Relaxed structures from a DFT study of Li on C's site in Si2CN4 (Aea2)

They can include metastable forms and reference structures, such as a clean host or a free molecule. Learned potentials proposed many of the starting structures, and made any amorphous part.

A periodic cell (11 C, 1 Li, 48 N and 24 Si atoms, charge +1), relaxed in DD-RSH-CAM with forces of up to 0.12 eV/Å left:
84
Lattice="10.9346 0 0 5.4673 -6.963 -7.2743 5.4673 6.963 -7.2743" pbc="T T T"
C 16.383 0.069 -14.311
N 19.288 -1.169 -11.887
N 13.883 -1.134 -11.858
C 13.665 0.038 -11.885
C 19.132 0.013 -11.909
N 13.448 1.211 -11.871
N 18.967 1.192 -11.892
Si 7.692 -4.104 -9.654
Si 13.137 -4.097 -9.652
Si 10.412 -2.751 -9.663
Si 15.884 -2.815 -9.661
Si 16.945 2.783 -9.668
Si 11.453 2.881 -9.666
Si 8.707 4.163 -9.668
Si 14.195 4.189 -9.664
N 16.243 -1.176 -9.45
N 10.72 -1.103 -9.462
C 16.385 0.001 -9.451
C 10.917 0.072 -9.462
N 11.11 1.249 -9.416
N 16.52 1.189 -9.405
N 11.645 -3.686 -8.897
N 17.121 -3.747 -8.906
N 8.917 -3.164 -8.897
N 14.387 -3.188 -8.897
N 7.503 3.188 -8.9
N 12.962 3.272 -8.902
N 10.222 3.846 -8.912
N 15.75 3.832 -8.928
Si 6.013 -4.095 -7.214
Si 11.479 -4.087 -7.234
Si 8.762 -2.766 -7.228
Si 14.206 -2.772 -7.238
Si 7.689 2.834 -7.225
Si 13.1 2.846 -7.245
Si 15.853 4.034 -7.22
Si 10.387 4.218 -7.239
N 13.83 -1.137 -7.051
C 13.627 0.035 -7.066
N 11.116 -5.72 -7.014
N 8.446 -1.129 -7
C 8.242 0.042 -7.016
N 8.044 1.215 -6.983
N 13.419 1.209 -7.041
N 10.71 5.857 -7.024
N 5.277 5.795 -6.896
N 7.53 -3.693 -6.468
N 12.984 -3.721 -6.478
N 10.271 -3.122 -6.464
N 15.714 -3.111 -6.474
N 6.174 3.186 -6.463
N 11.615 3.263 -6.481
N 14.358 3.749 -6.476
N 8.89 3.815 -6.478
Si 7.673 -4.107 -4.809
Si 13.154 -4.134 -4.823
Si 4.935 -2.767 -4.798
Si 10.419 -2.798 -4.793
Si 6 2.841 -4.778
Si 11.465 2.858 -4.824
Si 8.73 4.188 -4.805
Si 14.193 4.164 -4.806
N 11.126 1.18 -4.68
C 5.446 0.041 -4.556
C 10.956 0.015 -4.583
N 5.245 -1.132 -4.517
N 5.639 1.217 -4.543
N 10.814 -1.17 -4.363
N 6.174 -3.706 -4.055
N 3.432 -3.181 -4.053
N 12.97 3.205 -4.054
N 4.767 3.806 -4.053
N 10.231 3.764 -4.051
N 11.648 -3.757 -4.048
N 8.912 -3.171 -4.044
N 7.505 3.241 -4.046
Li 11.332 -1.212 -2.309
N 2.652 -1.192 -2.202
N 8.526 -1.112 -2.16
C 2.68 0.017 -2.206
C 8.228 0.049 -2.182
N 2.597 1.198 -2.178
N 7.967 1.207 -2.165
N 11.044 -0.405 -0.434

A periodic cell (11 C, 1 Li, 48 N and 24 Si atoms, net moment 1 μB), relaxed in DD-RSH-CAM with forces of up to 0.13 eV/Å left:
84
Lattice="10.9346 0 0 5.4673 -6.963 -7.2743 5.4673 6.963 -7.2743" pbc="T T T"
C 16.387 0.008 -14.327
N 13.738 -1.198 -12.169
C 13.619 -0.027 -11.921
C 19.137 0.077 -11.871
N 18.946 1.252 -11.901
N 19.321 -1.099 -11.783
N 13.479 1.134 -11.709
Si 7.642 -4.183 -9.717
Si 13.107 -4.113 -9.677
Si 15.883 -2.853 -9.651
Si 10.349 -2.809 -9.654
Si 11.487 2.814 -9.65
Si 16.884 2.861 -9.656
Si 8.726 4.134 -9.656
Si 14.191 4.201 -9.691
C 16.388 0.002 -9.47
N 16.48 1.199 -9.46
N 10.656 -1.161 -9.405
N 16.291 -1.196 -9.449
C 10.904 0.006 -9.423
N 11.151 1.173 -9.398
N 17.044 -3.958 -8.926
N 11.6 -3.739 -8.916
N 8.84 -3.246 -8.911
N 14.345 -3.164 -8.925
N 7.496 3.158 -8.929
N 13.001 3.221 -8.914
N 10.245 3.766 -8.921
N 15.728 3.944 -8.925
Si 5.919 -4.578 -7.264
Si 7.62 2.788 -7.254
Si 10.42 4.135 -7.256
Si 15.938 4.579 -7.284
Si 11.433 -4.119 -7.248
Si 8.608 -2.914 -7.238
Si 14.22 -2.816 -7.244
Si 13.242 2.901 -7.24
N 16.215 6.306 -7.218
N 5.998 -6.474 -7.133
Li 7.342 6.125 -7.061
N 11.158 -5.786 -7.036
N 8.2 -1.264 -6.999
N 14.022 -1.125 -7.018
C 8.027 -0.078 -7.03
C 13.819 0.059 -7.023
N 7.841 1.108 -7.025
N 13.625 1.243 -6.993
N 10.656 5.804 -7.03
N 7.443 -4.009 -6.512
N 12.917 -3.67 -6.484
N 15.676 -3.432 -6.496
N 10.156 -3.223 -6.503
N 11.688 3.239 -6.51
N 6.175 3.413 -6.504
N 8.918 3.68 -6.513
N 14.413 3.987 -6.52
Si 4.95 -2.856 -4.869
Si 11.468 2.845 -4.852
Si 5.954 2.876 -4.873
Si 8.716 4.109 -4.854
Si 7.649 -4.2 -4.806
Si 13.111 -4.074 -4.82
Si 10.362 -2.8 -4.847
N 5.317 -1.183 -4.771
C 5.467 0.008 -4.777
N 5.615 1.198 -4.756
Si 14.194 4.24 -4.829
N 10.683 -1.146 -4.675
C 10.908 0.026 -4.68
N 11.132 1.198 -4.652
N 6.156 -3.783 -4.051
N 11.602 -3.717 -4.059
N 8.87 -3.207 -4.082
N 3.423 -3.129 -4.068
N 7.469 3.213 -4.077
N 12.958 3.253 -4.088
N 4.741 3.793 -4.055
N 10.222 3.777 -4.072
N 2.617 1.13 -2.381
N 8.28 -1.141 -2.276
C 2.734 -0.035 -2.208
C 8.151 0.041 -2.229
N 8.002 1.222 -2.156
N 2.841 -1.213 -1.945

A periodic cell (11 C, 1 Li, 48 N and 24 Si atoms, charge -1), relaxed in DD-RSH-CAM with forces of up to 0.12 eV/Å left:
84
Lattice="10.9346 0 0 5.4673 -6.963 -7.2743 5.4673 6.963 -7.2743" pbc="T T T"
C 16.386 0.009 -14.326
N 13.764 -1.186 -12.133
C 13.638 -0.015 -11.896
C 19.137 0.073 -11.87
N 18.929 1.246 -11.897
N 19.325 -1.101 -11.78
N 13.51 1.147 -11.68
Si 7.629 -4.167 -9.715
Si 13.105 -4.113 -9.676
Si 10.347 -2.815 -9.659
Si 11.488 2.814 -9.653
Si 8.729 4.142 -9.658
Si 14.201 4.196 -9.685
Si 15.888 -2.861 -9.644
Si 16.876 2.874 -9.648
N 16.271 -1.191 -9.451
C 16.388 0.005 -9.47
N 16.501 1.199 -9.46
N 10.667 -1.167 -9.414
C 10.903 0.003 -9.432
N 11.138 1.172 -9.403
N 17.047 -3.94 -8.928
N 11.599 -3.735 -8.911
N 8.841 -3.24 -8.911
N 14.342 -3.17 -8.923
N 7.494 3.176 -8.928
N 12.997 3.222 -8.915
N 10.242 3.756 -8.92
N 15.718 3.927 -8.92
Si 5.93 -4.678 -7.254
Si 10.419 4.133 -7.258
Si 15.957 4.663 -7.277
Si 11.432 -4.114 -7.244
Si 8.603 -2.912 -7.234
Si 14.241 -2.832 -7.237
Si 7.613 2.808 -7.25
Si 13.241 2.9 -7.239
N 16.304 6.248 -7.231
Li 7.257 6.292 -7.061
N 5.897 -6.338 -7.025
N 11.144 -5.782 -7.036
N 8.209 -1.252 -7.005
N 14.01 -1.135 -7.021
C 8.036 -0.066 -7.039
C 13.807 0.048 -7.029
N 7.857 1.121 -7.037
N 13.609 1.232 -7
N 10.673 5.802 -7.03
N 7.455 -3.992 -6.504
N 12.918 -3.671 -6.486
N 15.688 -3.433 -6.496
N 10.159 -3.218 -6.499
N 11.68 3.234 -6.508
N 6.171 3.401 -6.505
N 8.921 3.691 -6.509
N 14.403 3.971 -6.523
Si 4.947 -2.866 -4.879
Si 5.955 2.877 -4.883
Si 8.714 4.115 -4.851
Si 7.649 -4.199 -4.812
Si 13.111 -4.077 -4.821
Si 10.361 -2.8 -4.84
N 5.31 -1.186 -4.768
C 5.468 0.004 -4.776
N 5.625 1.192 -4.753
Si 11.466 2.85 -4.847
Si 14.198 4.236 -4.844
N 10.683 -1.143 -4.675
C 10.908 0.029 -4.675
N 11.132 1.201 -4.647
N 11.604 -3.716 -4.059
N 8.87 -3.2 -4.08
N 3.421 -3.137 -4.066
N 7.469 3.216 -4.074
N 12.954 3.267 -4.092
N 4.737 3.779 -4.054
N 10.218 3.78 -4.072
N 6.158 -3.777 -4.048
N 2.631 1.148 -2.405
N 8.268 -1.145 -2.276
C 2.753 -0.018 -2.236
C 8.145 0.037 -2.23
N 7.991 1.219 -2.164
N 2.879 -1.194 -1.986

A periodic cell (11 C, 1 Li, 48 N and 24 Si atoms, charge -2, net moment 1 μB), relaxed in DD-RSH-CAM with forces of up to 0.28 eV/Å left:
84
Lattice="10.9346 0 0 5.4673 -6.963 -7.2743 5.4673 6.963 -7.2743" pbc="T T T"
C 16.42 0.046 -14.355
Li 21.069 -0.116 -13.855
N 13.878 -1.101 -11.913
C 13.699 0.079 -11.947
N 13.534 1.258 -11.932
N 18.92 1.203 -11.835
C 19.148 0.027 -11.648
N 19.371 -1.118 -11.445
Si 7.759 -3.977 -9.767
Si 11.446 2.852 -9.758
Si 13.215 -4.134 -9.7
Si 10.498 -2.782 -9.727
Si 15.935 -2.745 -9.703
N 10.943 1.235 -9.706
Si 16.954 2.907 -9.674
Si 14.186 4.121 -9.664
Si 8.754 4.253 -9.715
C 10.932 0.044 -9.618
N 10.917 -1.143 -9.504
N 16.131 -1.074 -9.477
C 16.415 0.083 -9.491
N 16.689 1.243 -9.466
N 17.218 -3.593 -8.96
N 12.957 3.112 -8.967
N 10.257 3.835 -8.962
N 11.722 -3.724 -8.926
N 14.449 -3.208 -8.94
N 9.009 -3.119 -8.936
N 7.523 3.327 -8.943
N 15.683 3.762 -8.898
N 12.704 0.833 -7.415
Si 6.078 -4.06 -7.287
Si 11.518 -4.106 -7.264
Si 14.251 -2.846 -7.27
Si 8.833 -2.715 -7.286
Si 13.032 2.514 -7.317
Si 7.702 2.914 -7.283
Si 10.446 4.184 -7.287
C 13.276 -0.198 -7.241
N 11.087 -5.732 -7.06
N 8.536 -1.063 -7.084
C 8.347 0.113 -7.134
N 8.17 1.288 -7.147
Si 15.6 3.764 -7.143
N 10.807 5.827 -7.063
N 13.817 -1.239 -7.039
N 5.641 -5.604 -6.942
N 13.032 -3.805 -6.501
N 7.589 -3.604 -6.529
N 10.325 -3.115 -6.502
N 15.768 -3.083 -6.532
N 14.409 2.764 -6.452
N 6.212 3.174 -6.514
N 11.64 3.222 -6.537
N 8.927 3.867 -6.526
N 15.059 5.128 -6.37
Si 14.387 4.284 -5.04
Si 7.704 -4.06 -4.886
Si 4.958 -2.748 -4.869
Si 8.784 4.221 -4.851
Si 13.171 -4.139 -4.813
Si 10.438 -2.725 -4.826
Si 6.079 2.841 -4.839
Si 11.564 2.934 -4.846
N 5.253 -1.112 -4.607
N 10.756 -1.071 -4.609
C 5.55 0.041 -4.611
C 10.986 0.104 -4.614
N 5.866 1.184 -4.555
N 11.212 1.273 -4.574
N 6.209 -3.657 -4.118
N 11.668 -3.666 -4.069
N 3.463 -3.149 -4.096
N 8.937 -3.149 -4.079
N 7.589 3.247 -4.085
N 13.049 3.373 -4.142
N 4.846 3.729 -4.069
N 10.297 3.861 -4.104
C 2.788 0.128 -2.284
N 2.608 1.304 -2.289
N 8.311 -1.197 -2.21
N 2.972 -1.057 -2.241
C 8.186 -0.013 -2.229
N 8.048 1.174 -2.212

A periodic cell (12 C, 48 N and 24 Si atoms), relaxed in HSE06 with forces of up to 0.16 eV/Å left:
84
Lattice="10.9346 0 0 5.4673 -6.963 -7.2743 5.4673 6.963 -7.2743" pbc="T T T"
C 10.935 0.007 -14.307
C 16.385 0.03 -14.32
N 19.278 -1.185 -11.867
C 13.673 0 -11.881
C 19.127 0.004 -11.899
N 13.493 1.185 -11.861
N 18.975 1.194 -11.882
N 13.853 -1.185 -11.85
Si 7.671 -4.148 -9.694
Si 13.131 -4.128 -9.691
Si 10.395 -2.8 -9.698
Si 15.881 -2.823 -9.695
Si 11.462 2.834 -9.69
Si 16.925 2.811 -9.694
Si 8.723 4.144 -9.693
Si 14.204 4.163 -9.692
N 10.733 -1.162 -9.459
N 16.281 -1.198 -9.465
C 10.923 0.021 -9.463
C 16.409 -0.006 -9.472
N 11.11 1.205 -9.416
N 16.538 1.186 -9.431
N 17.092 -3.793 -8.941
N 11.623 -3.746 -8.943
N 8.889 -3.182 -8.94
N 14.363 -3.169 -8.947
N 7.508 3.166 -8.946
N 12.977 3.206 -8.946
N 10.239 3.799 -8.944
N 15.715 3.79 -8.943
Si 5.995 -4.139 -7.264
Si 11.466 -4.119 -7.272
Si 8.724 -2.812 -7.266
Si 14.204 -2.803 -7.272
Si 7.67 2.821 -7.267
Si 13.135 2.836 -7.273
Si 10.396 4.172 -7.272
Si 15.872 4.154 -7.27
N 5.629 -5.768 -7.001
N 11.099 -5.748 -7.02
N 8.356 -1.182 -7.016
N 13.859 -1.167 -7.023
C 8.194 0.006 -7.034
C 13.666 0.017 -7.047
N 8.03 1.192 -7.002
N 13.471 1.199 -7.022
N 5.305 5.783 -7.012
N 10.733 5.809 -7.023
N 7.513 -3.788 -6.517
N 12.978 -3.758 -6.52
N 10.244 -3.16 -6.514
N 15.711 -3.173 -6.513
N 6.156 3.189 -6.516
N 11.628 3.224 -6.522
N 8.889 3.788 -6.518
N 14.362 3.785 -6.519
Si 11.469 2.821 -4.857
Si 7.67 -4.147 -4.841
Si 13.143 -4.138 -4.85
Si 4.943 -2.813 -4.838
Si 10.403 -2.816 -4.833
Si 5.994 2.822 -4.84
Si 8.735 4.147 -4.842
Si 14.195 4.153 -4.847
N 11.092 1.181 -4.683
N 5.305 -1.181 -4.584
C 5.46 0.007 -4.611
C 10.932 -0.005 -4.626
N 5.615 1.196 -4.587
N 10.771 -1.191 -4.526
N 6.159 -3.783 -4.091
N 11.626 -3.792 -4.096
N 3.426 -3.177 -4.093
N 8.888 -3.181 -4.089
N 7.508 3.192 -4.093
N 12.979 3.183 -4.096
N 4.773 3.791 -4.097
N 10.245 3.765 -4.091
N 2.871 -1.193 -2.162
N 8.39 -1.166 -2.169
C 2.724 -0.004 -2.193
C 8.2 0.017 -2.187
N 2.573 1.185 -2.174
N 8.014 1.201 -2.156

A periodic cell (11 C, 1 Li, 48 N and 24 Si atoms, charge -2, net moment 1 μB), relaxed in HSE06 with forces of up to 0.21 eV/Å left:
84
Lattice="10.9346 0 0 5.4673 -6.963 -7.2743 5.4673 6.963 -7.2743" pbc="T T T"
C 16.415 0.057 -14.337
Li 20.951 -0.041 -13.786
N 13.844 -1.11 -11.884
C 13.697 0.081 -11.926
N 13.562 1.27 -11.909
N 18.948 1.191 -11.814
C 19.145 0.003 -11.62
N 19.352 -1.153 -11.416
Si 7.763 -3.974 -9.78
Si 11.455 2.85 -9.764
Si 13.21 -4.141 -9.716
Si 10.495 -2.778 -9.74
Si 15.932 -2.743 -9.707
N 10.908 1.244 -9.7
Si 16.958 2.918 -9.685
Si 14.186 4.119 -9.671
Si 8.768 4.254 -9.731
C 10.929 0.045 -9.612
N 10.945 -1.149 -9.492
C 16.415 0.09 -9.458
N 16.141 -1.077 -9.44
N 16.675 1.261 -9.429
N 17.212 -3.615 -8.978
N 14.439 -3.207 -8.957
N 9.001 -3.095 -8.951
N 12.976 3.082 -8.981
N 7.537 3.322 -8.961
N 10.277 3.852 -8.975
N 11.713 -3.739 -8.946
N 15.699 3.802 -8.914
N 12.69 0.815 -7.401
Si 6.092 -4.103 -7.304
Si 11.514 -4.099 -7.275
Si 14.255 -2.869 -7.279
Si 8.833 -2.707 -7.295
Si 13.045 2.499 -7.321
Si 7.712 2.935 -7.295
Si 10.459 4.192 -7.297
C 13.266 -0.222 -7.214
Si 15.607 3.815 -7.161
N 8.511 -1.061 -7.058
C 8.345 0.126 -7.113
N 8.191 1.313 -7.123
N 11.043 -5.71 -7.038
N 13.807 -1.27 -6.992
N 10.838 5.828 -7.04
N 5.653 -5.647 -6.933
N 7.605 -3.632 -6.55
N 15.781 -3.112 -6.554
N 13.045 -3.85 -6.521
N 10.34 -3.075 -6.519
N 14.442 2.76 -6.454
N 6.219 3.215 -6.532
N 11.639 3.207 -6.548
N 8.931 3.897 -6.539
N 15.026 5.177 -6.391
Si 14.378 4.268 -5.066
Si 7.714 -4.058 -4.897
Si 4.964 -2.764 -4.887
Si 6.08 2.846 -4.859
Si 11.557 2.939 -4.852
Si 8.784 4.228 -4.857
Si 13.173 -4.159 -4.824
Si 10.448 -2.721 -4.833
N 5.264 -1.128 -4.611
N 10.779 -1.076 -4.576
C 5.552 0.035 -4.622
C 10.98 0.111 -4.588
N 5.859 1.189 -4.569
N 11.176 1.293 -4.547
N 13.054 3.352 -4.161
N 6.216 -3.669 -4.131
N 11.665 -3.69 -4.09
N 3.461 -3.151 -4.116
N 8.938 -3.129 -4.094
N 7.6 3.228 -4.107
N 4.846 3.728 -4.083
N 10.307 3.897 -4.119
C 2.8 0.132 -2.277
N 2.64 1.318 -2.273
N 8.254 -1.217 -2.202
N 2.965 -1.063 -2.239
C 8.165 -0.022 -2.221
N 8.058 1.175 -2.198

A periodic cell (11 C, 1 Li, 48 N and 24 Si atoms, charge -3), relaxed in HSE06 with forces of up to 0.14 eV/Å left:
84
Lattice="10.9346 0 0 5.4673 -6.963 -7.2743 5.4673 6.963 -7.2743" pbc="T T T"
C 16.402 0 -14.352
Li 10.934 0.002 -13.48
N 13.855 -1.187 -11.789
N 18.953 1.187 -11.791
C 13.74 0.013 -11.72
C 19.066 -0.013 -11.72
N 19.17 -1.197 -11.578
N 13.635 1.197 -11.581
Si 7.736 -4.039 -9.781
Si 10.456 -2.824 -9.769
Si 11.414 2.824 -9.769
Si 14.133 4.04 -9.78
Si 13.159 -4.206 -9.733
Si 15.909 -2.851 -9.688
Si 16.893 2.852 -9.687
Si 8.71 4.206 -9.732
N 10.96 -1.201 -9.591
C 10.935 0 -9.607
N 10.91 1.2 -9.589
N 16.195 -1.183 -9.417
C 16.401 0.001 -9.441
N 16.608 1.186 -9.412
N 11.659 -3.8 -8.967
N 14.387 -3.264 -8.973
N 8.955 -3.097 -8.974
N 12.915 3.097 -8.974
N 7.481 3.265 -8.972
N 10.211 3.798 -8.967
N 17.148 -3.794 -8.949
N 15.656 3.797 -8.947
Si 11.476 -4.149 -7.29
Si 14.205 -2.922 -7.297
Si 8.867 -2.607 -7.322
N 8.951 -0.904 -7.309
N 12.918 0.903 -7.314
Si 13.002 2.605 -7.322
Si 7.664 2.922 -7.297
Si 10.394 4.148 -7.29
Si 6.198 -4.012 -7.207
C 13.342 -0.206 -7.191
C 8.527 0.205 -7.19
Si 15.67 4.014 -7.204
N 11.033 -5.77 -7.052
N 10.837 5.769 -7.057
N 13.724 -1.331 -7.035
N 8.144 1.329 -7.038
N 15.709 -3.163 -6.564
N 6.16 3.164 -6.565
N 13.005 -3.906 -6.535
N 7.54 -3.164 -6.495
N 10.317 -3.143 -6.538
N 11.552 3.142 -6.539
N 14.329 3.161 -6.494
N 8.865 3.905 -6.535
N 6.493 -5.38 -6.306
N 15.376 5.383 -6.305
Si 7.445 -4.373 -5.141
Si 14.424 4.374 -5.142
Si 4.908 -2.812 -4.888
Si 6.026 2.814 -4.888
Si 13.114 -4.171 -4.834
Si 10.334 -2.844 -4.833
Si 11.536 2.843 -4.834
Si 8.757 4.171 -4.834
C 5.467 0.001 -4.655
N 5.168 -1.157 -4.628
N 10.73 -1.186 -4.579
C 10.936 0 -4.601
N 5.766 1.159 -4.623
N 11.141 1.185 -4.574
N 11.602 -3.783 -4.096
N 6.128 -3.711 -4.113
N 8.85 -3.274 -4.149
N 3.383 -3.155 -4.126
N 7.552 3.156 -4.128
N 13.02 3.276 -4.15
N 4.806 3.713 -4.113
N 10.268 3.782 -4.097
N 8.232 -1.271 -2.26
C 8.137 -0.081 -2.252
C 2.798 0.081 -2.251
N 2.701 1.271 -2.264
N 2.903 -1.121 -2.194
N 8.033 1.121 -2.199

A periodic cell (11 C, 1 Li, 48 N and 24 Si atoms, charge -2, atomic moments summing to 0.6 μB), relaxed in r2SCAN with forces of up to 0.48 eV/Å left:
84
Lattice="10.9346 0 0 5.4673 -6.963 -7.2743 5.4673 6.963 -7.2743" pbc="T T T"
C 16.413 0.06 -14.329
Li 20.867 -0.063 -13.922
N 13.845 -1.116 -11.863
C 13.7 0.081 -11.913
N 13.568 1.278 -11.893
N 18.937 1.2 -11.809
C 19.167 0.021 -11.584
N 19.395 -1.135 -11.344
Si 7.768 -3.967 -9.78
Si 11.453 2.846 -9.772
Si 13.212 -4.144 -9.716
Si 10.506 -2.773 -9.728
Si 15.943 -2.741 -9.708
N 10.875 1.252 -9.709
Si 16.961 2.926 -9.682
Si 14.181 4.11 -9.674
Si 8.776 4.259 -9.735
C 10.92 0.048 -9.614
N 10.962 -1.151 -9.476
C 16.42 0.093 -9.458
N 16.148 -1.081 -9.43
N 16.681 1.271 -9.429
N 17.216 -3.622 -8.974
N 14.445 -3.207 -8.965
N 9.003 -3.085 -8.95
N 12.98 3.051 -8.995
N 7.545 3.329 -8.966
N 10.288 3.863 -8.981
N 11.714 -3.746 -8.942
N 15.698 3.808 -8.916
N 12.612 0.783 -7.412
Si 6.092 -4.119 -7.302
Si 11.516 -4.098 -7.27
Si 14.256 -2.868 -7.288
Si 8.835 -2.698 -7.294
Si 13.046 2.458 -7.335
Si 7.706 2.95 -7.296
Si 10.472 4.192 -7.298
C 13.225 -0.24 -7.222
Si 15.579 3.764 -7.161
C 8.338 0.136 -7.108
N 8.189 1.33 -7.118
N 11.019 -5.698 -7.022
N 13.811 -1.27 -6.987
N 8.498 -1.059 -7.044
N 10.857 5.822 -7.03
N 5.646 -5.671 -6.942
N 7.611 -3.642 -6.557
N 15.78 -3.119 -6.557
N 11.655 3.203 -6.556
N 13.051 -3.855 -6.523
N 10.348 -3.061 -6.52
N 14.465 2.65 -6.499
N 6.216 3.234 -6.525
N 8.937 3.904 -6.547
N 14.954 5.139 -6.419
Si 14.377 4.313 -5.01
Si 7.713 -4.06 -4.899
Si 4.969 -2.762 -4.892
Si 6.085 2.855 -4.855
Si 11.569 2.949 -4.859
Si 8.793 4.23 -4.862
Si 13.171 -4.146 -4.824
Si 10.447 -2.71 -4.832
N 5.266 -1.127 -4.618
N 10.778 -1.069 -4.565
C 5.558 0.042 -4.625
C 10.989 0.123 -4.581
N 5.873 1.2 -4.559
N 11.196 1.31 -4.531
N 13.064 3.372 -4.163
N 6.212 -3.675 -4.137
N 11.663 -3.682 -4.088
N 3.463 -3.142 -4.122
N 8.934 -3.123 -4.101
N 7.612 3.222 -4.109
N 4.859 3.753 -4.078
N 10.317 3.904 -4.123
C 2.824 0.141 -2.286
N 2.671 1.335 -2.292
N 8.224 -1.235 -2.194
N 2.983 -1.06 -2.228
C 8.146 -0.032 -2.219
N 8.053 1.173 -2.184

A periodic cell (11 C, 1 Li, 48 N and 24 Si atoms, charge -1, net moment 2 μB), relaxed in HSE06 with forces of up to 0.18 eV/Å left:
84
Lattice="10.9346 0 0 5.4673 -6.963 -7.2743 5.4673 6.963 -7.2743" pbc="T T T"
C 16.415 0.062 -14.332
Li 20.553 0.094 -14.2
N 13.838 -1.128 -11.867
C 13.69 0.063 -11.898
N 18.931 1.168 -11.912
N 13.556 1.252 -11.863
C 19.133 -0.006 -11.686
N 19.329 -1.165 -11.462
Si 7.76 -4.009 -9.767
Si 11.453 2.854 -9.761
Si 13.209 -4.13 -9.703
Si 10.495 -2.775 -9.725
Si 15.942 -2.757 -9.699
Si 16.979 2.893 -9.698
Si 14.204 4.127 -9.682
Si 8.769 4.236 -9.734
C 10.936 0.047 -9.569
N 10.934 1.246 -9.633
N 10.933 -1.149 -9.462
C 16.424 0.075 -9.457
N 16.169 -1.093 -9.437
N 16.667 1.252 -9.423
N 17.205 -3.656 -8.974
N 14.437 -3.191 -8.957
N 8.993 -3.104 -8.953
N 12.977 3.119 -8.982
N 7.55 3.287 -8.96
N 10.278 3.857 -8.974
N 11.705 -3.745 -8.948
N 15.729 3.803 -8.919
Si 6.066 -4.16 -7.305
Si 11.512 -4.092 -7.275
Si 14.271 -2.857 -7.279
Si 8.805 -2.744 -7.288
N 12.883 0.906 -7.311
Si 13.015 2.594 -7.332
Si 7.736 2.897 -7.296
Si 10.44 4.206 -7.297
C 13.407 -0.163 -7.158
Si 15.732 3.862 -7.194
C 8.312 0.086 -7.089
N 8.175 1.277 -7.092
N 5.548 -5.702 -6.985
N 11.056 -5.708 -7.034
N 13.898 -1.238 -6.97
N 8.454 -1.103 -7.037
N 10.845 5.83 -7.033
N 7.593 -3.701 -6.552
N 13.043 -3.82 -6.53
N 10.325 -3.087 -6.523
N 15.784 -3.141 -6.545
N 14.365 3.112 -6.466
N 6.232 3.196 -6.525
N 11.618 3.218 -6.541
N 8.924 3.886 -6.536
N 15.148 5.246 -6.369
Si 14.376 4.278 -5.003
Si 7.715 -4.084 -4.889
Si 4.971 -2.78 -4.886
Si 13.173 -4.152 -4.843
Si 10.45 -2.733 -4.84
Si 6.088 2.839 -4.839
Si 11.558 2.918 -4.842
Si 8.793 4.219 -4.849
N 5.261 -1.138 -4.604
N 10.78 -1.094 -4.566
C 5.531 0.028 -4.623
C 10.982 0.093 -4.586
N 5.809 1.192 -4.589
N 11.179 1.274 -4.554
N 13.063 3.324 -4.151
N 6.214 -3.691 -4.128
N 11.669 -3.708 -4.097
N 3.468 -3.178 -4.116
N 8.94 -3.138 -4.094
N 7.609 3.206 -4.103
N 4.865 3.769 -4.091
N 10.315 3.881 -4.111
C 2.791 0.104 -2.267
N 2.642 1.292 -2.254
N 2.944 -1.091 -2.24
C 8.188 -0.013 -2.202
N 8.062 1.18 -2.171
N 8.317 -1.206 -2.142

A periodic cell (12 C, 48 N and 24 Si atoms), relaxed in HSE06:
84
Lattice="10.9346 0 0 5.4673 -6.963 -7.2743 5.4673 6.963 -7.2743" pbc="T T T"
C 10.927 -0.036 -14.32
C 16.382 -0.01 -14.322
N 13.818 -1.208 -11.864
N 19.297 -1.215 -11.889
C 13.656 -0.021 -11.892
C 19.121 -0.029 -11.908
N 13.494 1.166 -11.868
N 18.942 1.156 -11.876
Si 7.662 -4.167 -9.703
Si 13.125 -4.169 -9.699
Si 10.392 -2.839 -9.704
Si 15.86 -2.841 -9.699
Si 11.448 2.797 -9.702
Si 16.92 2.794 -9.701
Si 8.717 4.123 -9.708
Si 14.184 4.122 -9.698
N 10.759 -1.207 -9.46
C 10.917 -0.019 -9.477
C 16.394 -0.024 -9.47
N 16.232 -1.212 -9.446
N 11.074 1.17 -9.443
N 16.557 1.163 -9.443
N 11.611 -3.802 -8.95
N 17.081 -3.81 -8.952
N 8.879 -3.199 -8.951
N 14.346 -3.205 -8.95
N 7.498 3.163 -8.951
N 12.962 3.155 -8.952
N 10.23 3.766 -8.952
N 15.697 3.754 -8.951
Si 5.995 -4.181 -7.278
Si 11.452 -4.16 -7.275
Si 8.718 -2.837 -7.276
Si 14.195 -2.847 -7.274
Si 7.66 2.796 -7.277
Si 13.112 2.788 -7.278
Si 10.386 4.134 -7.277
Si 15.854 4.112 -7.276
C 8.191 -0.021 -7.05
N 5.663 -5.818 -7.029
N 11.092 -5.788 -7.009
N 8.337 -1.21 -7.02
N 13.873 -1.21 -7.008
C 13.651 -0.032 -7.045
N 13.431 1.147 -7.028
N 8.045 1.169 -7.031
N 16.192 5.746 -7.012
N 10.735 5.768 -7.037
N 7.504 -3.807 -6.526
N 12.965 -3.797 -6.525
N 10.234 -3.191 -6.526
N 15.702 -3.232 -6.526
N 6.144 3.152 -6.527
N 11.607 3.174 -6.523
N 14.345 3.736 -6.526
N 8.874 3.767 -6.525
Si 7.661 -4.167 -4.851
Si 13.122 -4.173 -4.852
Si 4.926 -2.851 -4.856
Si 5.987 2.787 -4.851
Si 11.447 2.802 -4.851
Si 14.187 4.114 -4.854
Si 10.391 -2.833 -4.849
Si 8.715 4.125 -4.849
N 5.293 -1.218 -4.616
N 10.766 -1.205 -4.593
C 5.457 -0.031 -4.632
C 10.92 -0.016 -4.625
N 5.622 1.156 -4.599
N 11.072 1.172 -4.607
N 6.147 -3.805 -4.101
N 11.61 -3.801 -4.101
N 3.414 -3.214 -4.105
N 8.877 -3.198 -4.1
N 7.498 3.156 -4.099
N 12.963 3.158 -4.102
N 4.764 3.749 -4.102
N 10.228 3.763 -4.099
N 2.874 -1.209 -2.197
N 8.349 -1.211 -2.167
C 2.724 -0.02 -2.209
C 8.185 -0.024 -2.195
N 2.572 1.169 -2.173
N 8.022 1.163 -2.172
